{"compound": "InNd3S6", "space_group": "Pnnm", "method": "r2SCAN+rVV10", "mean atomic volume [Å³ per atom]": 22.8}
{"compound": "GaZn2Hf", "space_group": "P4/mmm", "method": "r2SCAN meta-GGA", "mean atomic volume [Å³ per atom]": 16.0}
{"compound": "ZrGeO4", "space_group": "I41/a", "method": "r2SCAN+rVV10", "mean atomic volume [Å³ per atom]": 10.4, "experiment": "volume = 10.41 Å³/atom (diffraction)"}
{"compound": "ZnNi6Fe3", "space_group": "P21/m", "method": "r2SCAN meta-GGA", "mean atomic volume [Å³ per atom]": 11.1}